First-principles data

MACE-MPA-0 (machine-learned potential) run on GaCdZr4 (space group I422, No. 97), +2% uniaxial strain along [110], other dimensions held (remark: without LO-TO splitting) finished: highest optical phonon frequency at Γ = 165 cm-1
PBEsol run on ZnLiZrSc (space group P4mm, No. 99) (remark: without LO-TO splitting) finished: highest optical phonon frequency at Γ = 373 cm-1
r2SCAN run on ordered Al0.75Ga0.25P0.5As0.5 (space group Amm2, No. 38), +1.6% uniaxial strain along [100] (remark: without LO-TO splitting) finished: highest optical phonon frequency at Γ = 421 cm-1
PBEsol run on PbIn2CdO6 (space group R-3, No. 148) (remark: without LO-TO splitting) finished: highest optical phonon frequency at Γ = 570 cm-1
SevenNet-0 (machine-learned potential) run on InAg2 (space group Cmcm, No. 63), -0.75% biaxial strain in the (001) plane (remark: without LO-TO splitting) finished: highest optical phonon frequency at Γ = 128 cm-1
PET-OMat-S (machine-learned potential) run on Ni3IrLu2 (space group R-3m, No. 166) (remark: without LO-TO splitting) finished: highest optical phonon frequency at Γ = 281 cm-1
r2SCAN run on AlGaScN3 (space group I4mm, No. 107), at 10 GPa (remark: without LO-TO splitting) finished: highest optical phonon frequency at Γ = 773 cm-1
PBEsol run on Mo7Nb (space group Im-3m, No. 229) (remark: without LO-TO splitting) finished: highest optical phonon frequency at Γ = 281 cm-1
EAM (force field) run on AlAgCo2 (space group P3m1, No. 156), +2% uniaxial strain along [1-100], other dimensions held (remark: without LO-TO splitting) finished: highest optical phonon frequency at Γ = 287 cm-1
PBEsol run on Pt5InGe (space group P4/mmm) (remark: without LO-TO splitting) finished: highest optical phonon frequency at Γ = 245 cm-1
r2SCAN run on zinc-blende AlN, -1.5% biaxial strain in the (001) plane (remark: without LO-TO splitting) finished: highest optical phonon frequency at Γ = 692 cm-1 [measured: AlN (F-43m): highest zone-centre phonon = 646 cm⁻¹ (film, infrared spectroscopic ellipsometry)]
PET-OMAD-S (machine-learned potential) run on Si3CSn2 (space group Imm2), +0.75% biaxial strain in the (100) plane (remark: without LO-TO splitting) finished: highest optical phonon frequency at Γ = 528 cm-1
PET-MAD-S 1.6 (machine-learned potential) run on Li2MgHgF6 (space group R3) (remark: without LO-TO splitting) finished: highest optical phonon frequency at Γ = 450 cm-1
rVV10 run on Ge2TeSe4S2 (space group C2, No. 5), -3% uniaxial strain along [010] (remark: without LO-TO splitting) finished: highest optical phonon frequency at Γ = 293 cm-1
PBEsol run on ordered GeS0.5Te0.5 (space group Cm, No. 8), -0.5% biaxial strain in the (001) plane (remark: without LO-TO splitting) finished: highest optical phonon frequency at Γ = 206 cm-1
r2SCAN run on Au4GeBi2S (space group I-42m, No. 121), on the lattice of In4GeBi2S (remark: without LO-TO splitting) finished: highest optical phonon frequency at Γ = 142 cm-1